Calculated properties

Ga$_{3}$BNAs$_{3}$ (Amm2) by PBEsol => elastic Debye temperature 426.7 K
HZO (HfZrO$_{4}$) (Pc) by PET-OMat-S+D3(BJ) (machine-learned potential) => volume 11.2 Å³/atom
SrZn$_{2}$MgGa (I4mm) by PBEsol => density of states within about 0.2 eV of the Fermi level 0.487 states/eV per atom, Drude plasma energy (mean over directions) 5.365 eV, Drude plasma energy (in the basal plane) 5.339 eV, Drude plasma energy (along c) 5.417 eV, resistivity times mean free path, ρλ (mean over directions) 12.55 10⁻¹⁶ Ω m², resistivity times mean free path, ρλ (in the basal plane) 11.98 10⁻¹⁶ Ω m²
HgZn$_{7}$S$_{8}$ (P3m1) by PBEsol => electron effective mass 0.16 m_e
cooperite (platinum(II) sulfide), ε$_{biax}$ = -1.6% in the (110) plane by M08-HX => calculated band gap 4.25 eV [experimental value: unstrained PtS (tetragonal, B17, P42/mmc): optical gap 0.8 eV (polycrystal)]
Hf$_{4}$InSnN$_{2}$ (P$\bar{6}$m2) by PBEsol => elastic constant C33 269.6 GPa, elastic constant C44 101.5 GPa, Poisson's ratio (Hill average) 0.255, longitudinal speed of sound in a polycrystal 4.797 km/s, transverse speed of sound in a polycrystal 2.750 km/s, elastic Debye temperature 358.3 K
Mg3Cd2O5 (R-3m) by r²SCAN => calculated smallest direct gap 2.378 eV
YSc$_{6}$GaN$_{8}$ (Cmmm) by PBEsol => lowest optical phonon at the zone centre (negative if imaginary) 75.38 cm⁻¹
Ag3Sb (Pmmn) by r²SCAN => volume 19.5 Å³/atom [experimental value: volume 19.03 Å³/atom (diffraction)]
Cd$_{4}$HgO$_{5}$ (I4/m) by LDA (remark: without LO-TO splitting) => highest zone-center phonon 403 cm-1
Sc$_{4}$SnC$_{2}$Sb (P$\bar{6}$m2) by HSE06 (remark: without LO-TO splitting) => highest zone-center phonon 552 cm-1
Sn$_{7}$Si$_{3}$ (R3m) by GFN1-xTB (tight binding) => elastic constant C44 17.08 GPa, Poisson's ratio (Hill average) 0.369, Vickers hardness (empirical estimate) 2.633 GPa, longitudinal speed of sound in a polycrystal 4.082 km/s, transverse speed of sound in a polycrystal 1.857 km/s, elastic Debye temperature 200.5 K
Ca$_{4}$Ag$_{3}$AuSb$_{4}$ (Imm2) by r²SCAN => calculated band gap 0.00 eV
MoPd$_{4}$ (I4/m), ε$_{biax}$ = +2% in the (001) plane by MEAM (force field) => volume 15.0 Å³/atom
Ac$_{2}$AsH$_{2}$Br (P$\bar{3}$m1) by r²SCAN => static dielectric constant 15.2
Mg2Ru2O8ClF (Cm) by PBEsol => volume 16.8 Å³/atom